First-principles data

compound & symmetry & case & method & remark & cell volume per atom [Å³/atom] & observed \\
\hline
Al$_2$As$_3$In$_2$Sb & No. 65 & - & DFT (r2SCAN) & - & 22.0 & - \\
WZr$_3$ & No. 71 & - & EAM (force field) & - & 20.8 & - \\
GaH$_5$K$_2$ & No. 123 & - & DFT (r2SCAN) & doubtful: two programs disagree under PBEsol & 15.3 & - \\
platinum(IV) selenide & No. 58 & - & PET-OMat-S (machine-learned potential) & - & 21.3 & PtSe2 (P-3m1): volume = 20.18 Å³/atom (diffraction) \\
half-Heusler NiPbTi & No. 216 & - & SCAN & - & 17.6 & - \\
Mo$_8$Ni & No. 139 & - & DFT (r2SCAN) & - & 15.2 & - \\
In4PSb3 & R3m & -0.75% uniaxial strain along [0001] & DFT (PBEsol) & - & 32.1 & - \\
Mo$_2$Ni & No. 140 & (001) biaxial strain, ε = +0.8% & EAM (force field) & - & 14.3 & - \\
Pb3Si2O7 & R-3c & - & DFT (PBEsol) & - & 15.9 & volume = 15.90 Å³/atom (diffraction) \\
BaCaCuGe$_3$Zn$_4$ & No. 115 & (001) biaxial strain, ε = -3% & DFT (r2SCAN) & - & 19.1 & - \\
MgHf2B6 & P6/mmm & - & PET-MAD-S 1.6 (machine-learned potential) & - & 9.7 & - \\
Pb$_3$STe$_4$Zn$_2$ & No. 160 & at 3 gigapascals & DFT (PBEsol) & - & 25.9 & - \\
Cs$_2$F$_6$LiRh & No. 164 & uniaxial [11$\bar{2}$0] strain of +1% & DFT (r2SCAN) & - & 17.2 & - \\
CsNa2VO4 & I-42m & - & SCAN+rVV10 & - & 16.3 & - \\
Cu$_3$Pt & No. 221 & - & DFT (PBEsol) & - & 12.3 & - \\
stannite Cu$_2$HgS$_4$Sn & - & - & DFT (PBEsol) & - & 21.0 & - \\
Cu$_2$Pd$_3$ & No. 166 & - & DFT (r2SCAN) & - & 13.7 & - \\
tantalum(V) oxide & No. 65 & - & hybrid DFT (HSE06) & - & 13.7 & Ta2O5 (Pmmm): volume = 12.73 Å³/atom (diffraction) \\
Cd$_2$SrTe$_4$Y & No. 74 & ordering with Imma symmetry, 62% of pairs unlike & DFT (r2SCAN) & - & 31.3 & - \\
TiAg6Al6 & Immm & - & PET-OMat-S (machine-learned potential) & - & 17.7 & - \\
AlCoRh & No. 156 & - & PET-OMat-S (machine-learned potential) & - & 13.4 & - \\
AsBa$_2$P$_2$Sb$_3$ & No. 1 & - & PET-OMat-S (machine-learned potential) & - & 31.8 & - \\
Ba$_2$IrO$_4$ & No. 139 & (001) biaxial strain, ε = -1% & PET-OMat-S (machine-learned potential) & - & 15.7 & - \\
gamma-iron disilicide & - & - & DFT (r2SCAN) & - & 12.7 & FeSi2 (P4/mmm): volume = 12.88 Å³/atom (diffraction) \\
GaSeTeTl & No. 160 & - & rVV10 & - & 31.8 & - \\
ZrSnSe4 & Imm2 & - & rev-vdW-DF2 & - & 26.2 & - \\
In$_2$NP & No. 160 & at 8 gigapascals & DFT (PBEsol) & - & 18.6 & - \\
M'-lutetium orthotantalate & No. 13 & (100) biaxial strain, ε = -2% & DFT (r2SCAN) & - & 11.6 & unstrained LuTaO4 (P2/c): volume = 11.92 Å³/atom (diffraction) \\
AgPt & No. 166 & at 2.5 gigapascals & PET-MAD-S 1.6 (machine-learned potential) & - & 15.9 & - \\
strontium dichloride & No. 164 & - & r²SCAN+D3(BJ) & - & 31.5 & SrCl2 (Fm-3m): volume = 28.30 Å³/atom (diffraction) \\
GeHf$_2$In & No. 123 & - & DFT (PBEsol) & - & 19.3 & - \\
CuNbS$_3$ & No. 12 & - & DFT (PBEsol) & - & 19.6 & - \\